Computed values

Compound & Space group & Case & Functional & Result & expt. \\
\hline
MnTe & Cmcm & - & HSE06 & largest local spin magnetic moment μ_spin 4.326 Bohr magnetons & MnTe (hexagonal NiAs type, P63/mmc): ordered moment 4.8 μB (for Mn, neutron diffraction) \\
Hf2TiVO8 & Cm & +3.6% biaxial strain in the (001) plane, other dimensions held & GGA-PBEsol & largest local spin magnetic moment μ_spin 0.978 Bohr magnetons; direction-averaged in-plane stress σip (positive for tension) 8.862 GPa & - \\
Bi2AlFeO6 & R3 & - & GGA-PBEsol & largest local spin magnetic moment μ_spin 3.882 Bohr magnetons & - \\
KLuMn2F8 & I422 & - & PBE+U & largest local spin magnetic moment μ_spin 4.670 Bohr magnetons & - \\
CoFe & Cmmm & - & GGA-PBEsol & largest local spin magnetic moment μ_spin 2.548 Bohr magnetons; ΔE relative to the CuPt-type structure -63.98 meV atom⁻¹ & CoFe (Pm-3m): ordered moment 2.9 μB (for Fe, ordered alloy, neutron diffraction and magnetometer) \\
K2Ni4Zn2O7 & P42/mnm & - & PBE+U & largest local spin magnetic moment μ_spin 1.770 Bohr magnetons & - \\
calcite-type vanadium borate & - & AFM, alternating (0001) planes & rSCAN & largest local spin magnetic moment μ_spin 1.792 Bohr magnetons & - \\
manganese phosphorus triselenide & R-3 & strained +3% in shear between [11-20] and [1-100] & rev-vdW-DF2 & largest local spin magnetic moment μ_spin 4.116 Bohr magnetons; energy difference ΔE with respect to the unstrained lattice 1.794 meV atom⁻¹; shearing stress (τ) 0.843 GPa & unstrained MnPSe3 (R-3): ordered moment 4.74 μB (for Mn, 4.2 K, neutron powder diffraction) \\
Mn2Cu3Ga & P63/mmc & - & GGA-PBE & largest local spin magnetic moment μ_spin 3.690 Bohr magnetons & - \\
CuCrAsBr & R3m & - & RPBE & largest local spin magnetic moment μ_spin 3.135 Bohr magnetons & - \\
MgFe3C2 & P6/mmm & - & GGA-PBE & largest local spin magnetic moment μ_spin 0.500 Bohr magnetons & - \\
EuNiGa3 & Pm-3m & - & PBE+U & largest local spin magnetic moment μ_spin 6.690 Bohr magnetons & - \\
KZnCoF6 & C2/m & - & r²SCAN & largest local spin magnetic moment μ_spin 3.210 Bohr magnetons & - \\
chromium dibromide & P-3m1 & P = 3 GPa & HSE06 & largest local spin magnetic moment μ_spin 3.693 Bohr magnetons & - \\
Rb2CoF5 & C2/m & - & PBE+U & largest local spin magnetic moment μ_spin 3.230 Bohr magnetons & - \\
Mn2AsCl & Cm & at the lattice parameters of Mn2PCl & HSE06 & largest local spin magnetic moment μ_spin 3.754 Bohr magnetons & - \\